DFT results

When the (10-2) surface of Na2Ba4(O2)5 in C2/m is calculated with r2SCAN, the surface energy is 0.4 J/m2. When titanium molybdenum gallium germanide (TiMoGa2Ge2) in P-1, No. 2 is calculated with r2SCAN, the energy of formation is -0.3 eV/atom. When H at an interstitial site in chalcopyrite CdSiAs2 is calculated with the study of a defect (r²SCAN+rVV10, against HSE06's band edges), the defect's formation energy in mid-gap, under the growth that favours it is 1.74 eV. We ran r2SCAN on a (10-10) slab of lanthanum tin oxide (La2SnO) in P3121, No. 152 and found that its surface energy is 0.8 J/m2. When a (001) slab of thorium hafnium tantalum nitride (ThHfTa2N6) in Pmc21, No. 26 is calculated with r2SCAN, the surface energy is 1.6 J/m2. We ran the study of doping limits (r²SCAN, against HSE06's band edges) on kesterite-type Ag2ZnGeS4 and found that its p-type doping limit above the valence-band top is 0.20 eV, its n-type doping limit below the conduction-band bottom is 0.58 eV and its higher doping limit is 0.58 eV. When Tl3PbAl7O13 in R3c is calculated with r2SCAN, the shear modulus is 23 GPa and the Young's modulus is 57 GPa. We ran r2SCAN on Y3IrSn2 in Pnma and found that its volume is 26 Å³/atom. We ran r2SCAN on Ag2Al2TeS3 in C2, No. 5 and found that its electronic permittivity by r2SCAN is 5.89. We ran r²SCAN+rVV10 on OsSbS in P21/c, No. 14 and found that its net moment is 0.0 μB/atom. When Zr12Sn2RuTaO32 in I-42m, No. 121 is calculated with r2SCAN, the theoretical band gap is 1.4 eV. We ran r2SCAN on ThRu3 in P4/mbm and found that its elongation of the equilibrium shape is 1, its flatness of the equilibrium shape is 1.01, its share of the equilibrium shape on its main form of face is 18 %, its mean surface energy of the equilibrium shape is 1.89 J/m², its formation energy of a 5 nm particle is 0.058 eV per atom and its sphericity of the equilibrium shape is 0.97. We ran HSE06 on LiCuZnGeS4 in I-4, No. 82 and found that its theoretical least direct gap is 2.92 eV, its theoretical band gap with spin-orbit coupling is 2.91 eV, its density is 3.59 g/cm³ and its energy above competing phases is -2 meV/atom. We ran r2SCAN on Ca5Si2N6 in C2/m and found that its shear modulus is 52 GPa and its Young's modulus is 134 GPa. We ran r2SCAN on CdGeN2 in Pna21 and found that its density is 6.72 g/cm³, its energy above competing phases is -10 meV/atom and its cohesive energy is 3.72 eV/atom. We ran HSE06 on LuTiO3 perovskite and found that its theoretical least direct gap is 2.27 eV and its theoretical band gap with spin-orbit coupling is 2.15 eV. When Al2Te2S in Imm2, No. 44 is calculated with r²SCAN+rVV10, the volume is 29 Å³/atom. We ran r2SCAN on nickel silicide (Ni9Si16) in Fm-3m, No. 225 and found that its theoretical band gap is 0.0 eV. When Ag3SbSe2S2 in C2, No. 5 is calculated with r²SCAN+rVV10, the volume is 24 Å³/atom. When Li2ScHfN3 in P2/m is calculated with r2SCAN, the volume is 10 Å³/atom. We ran r²SCAN+rVV10 on lithium magnesium gallium telluride (LiMg2GaTe4) in I-4, No. 82 and found that its net moment is 0.0 μB/atom. We ran r2SCAN on KSr5Ni8Zn4Ge7As5 in P4mm, No. 99 and found that its shear modulus is 25 GPa and its Young's modulus is 66 GPa. We ran HSE06 on Zn2NF in Pna21, No. 33 and found that its theoretical least direct gap is 2.55 eV, its density is 4.98 g/cm³ and its energy above competing phases is 39 meV/atom. When PbCdTeO6 in P321, No. 150 is calculated with r2SCAN, the density is 7.56 g/cm³ and the cohesive energy is 3.74 eV/atom. We ran r2SCAN on cadmium beryllium telluride (CdBe3Te4) in I-42m, No. 121 and found that its theoretical least direct gap is 2.46 eV. We ran r2SCAN on CaCoRuSi2 in Cmme and found that its volume is 16 Å³/atom. We ran r²SCAN+U on molybdenum oxide (MoO3) in P63/m, No. 176 and found that its volume is 15 Å³/atom. In experiments on MoO3 (Pnma), the volume is 12.69 Å³/atom (diffraction). When a (111) slab of palladium zinc boride (Pd6Zn2B) in Fm-3m, No. 225 (slab: large) is calculated with RPBE, the adsorption energy of C by RPBE is 3.48 eV, the adsorption energy of CH3 by RPBE is 0.83 eV and the adsorption energy of C less that of CH3 by RPBE is 2.65 eV. We ran HSE06 on GdZn3N16H32SeCl7 in Pm, No. 6 and found that its theoretical band gap is 4.4 eV. When cesium palladium gallium germanide (CsPdGa4Ge2) in P4/mmm, No. 123 is calculated with r²SCAN+rVV10, the energy of formation is -0.2 eV/atom. We ran r2SCAN on a (110) slab of nickel boride (Ni2B) in Fm-3m, No. 225 (no spin) and found that its surface energy is 2.3 J/m2. We ran the study of a defect (r²SCAN+rVV10, against HSE06's band edges) on interstitial H in Pd2S3 in Pmmn and found that its defect's formation energy in mid-gap, under the growth that favours it is 1.53 eV.